orthorhombic La2CuSi (Pmm2) | DFT-LDA (remark: doubtful: it includes the strain energy of another functional's geometry) | energy of formation -0.37 eV per atom
cubic WRu2Cu (Fm-3m) | r²SCAN+SOC | energy of formation 0.07 eV per atom
tetragonal MgTa2Zr (P4mm) | r2SCAN meta-GGA | energy of formation 0.19 eV per atom
trigonal VW3Se7Te (P3m1) | mBEEF (remark: doubtful: it includes the strain energy of another functional's geometry) | energy of formation -0.46 eV per atom
monoclinic Cu2ZrSe3 (C2/m) | MS-PBEl (remark: doubtful: it includes the strain energy of another functional's geometry) | energy of formation -0.74 eV per atom
monoclinic WZrSi2 (P21/m) | HSE06 hybrid DFT | energy of formation -0.45 eV per atom
rhombohedral Ba6MgZnSe8 (R32) | r²SCAN+rVV10 | energy of formation -2.03 eV per atom
La3Y3Bi3Te2Se (Cm) | rVV10 (remark: doubtful: it includes the strain energy of another functional's geometry) | energy of formation -1.25 eV per atom
orthorhombic MoAlO4 (Cmmm) | DFT-LDA | energy of formation -2.81 eV per atom
rhombohedral Ba2AuSi (R3m) | r2SCAN meta-GGA | energy of formation -0.59 eV per atom
rhombohedral CaPdAlGe (R3m) | r2SCAN meta-GGA | energy of formation -0.66 eV per atom
CsMgZn3Bi3 (Pmm2) | DFT (PBEsol) | energy of formation -0.10 eV per atom
orthorhombic TaNbAu3 (Cmcm) | r²SCAN+SOC (remark: doubtful: it includes the strain energy of another functional's geometry) | energy of formation -0.14 eV per atom
orthorhombic V3CrB2 (Fmm2) | DFT (PBEsol) | energy of formation -0.56 eV per atom
ZrGa2Al (P4/mmm) | PET-MAD-S 1.6 (machine-learned potential) | energy of formation -0.51 eV per atom
tetragonal WIrCu (P4/nmm) | DFT-LDA | energy of formation -0.03 eV per atom
monoclinic Hf2NbVN2 (Pm) | DFT (PBEsol) | energy of formation -1.16 eV per atom
orthorhombic ScV2N3 (Immm) | rSCAN | energy of formation -1.48 eV per atom
Cd2Zn2Se3Te (Cm) | DFT (PBEsol) | energy of formation -0.54 eV per atom
cubic OsPdSb (F-43m) | HSE06 hybrid DFT | energy of formation 0.23 eV per atom
rhombohedral ScBiS3 (R3c) | r²SCAN+D3(BJ)-ATM (remark: doubtful: it includes the strain energy of another functional's geometry) | energy of formation -1.37 eV per atom
trigonal Ru3Ti2Al (P-3m1) | r2SCAN meta-GGA | energy of formation -0.87 eV per atom
rhombohedral BaSrZnAl (R3m) | r2SCAN meta-GGA | energy of formation -0.21 eV per atom
tetragonal InNiSn (P42/mmc) | HSE06 hybrid DFT | energy of formation -0.09 eV per atom
tetragonal MoIrZn (P4mm) | DFT (PBEsol) | energy of formation -0.20 eV per atom
monoclinic In5Al3As8 (Cm) | vdW-DF-cx (remark: doubtful: it includes the strain energy of another functional's geometry) | energy of formation -0.30 eV per atom
tetragonal In3P2N (I-4m2) | r²SCAN+D3(BJ) (remark: doubtful: it includes the strain energy of another functional's geometry) | energy of formation -0.17 eV per atom
rhombohedral TaNbCo3Cu (R3m) | DFT (PBEsol) | energy of formation -0.12 eV per atom
L12 zirconium trialuminide (Pm-3m) | PET-OMAD-S (machine-learned potential) | energy of formation -0.47 eV per atom [experimental value: ZrAl3 (D023 tetragonal (tI16), I4/mmm): formation enthalpy = -206.4 kJ/mol (298 K, solution calorimetry in liquid Al)]
HgSc2Se4 (P-42m) | revTPSS | energy of formation -1.07 eV per atom
Li2SrOsO6 (Fm-3m) | MACE-MPA-0 (machine-learned potential) | energy of formation -1.58 eV per atom
tetragonal Zr4TiZn (P4/mmm) | r2SCAN meta-GGA | energy of formation -0.05 eV per atom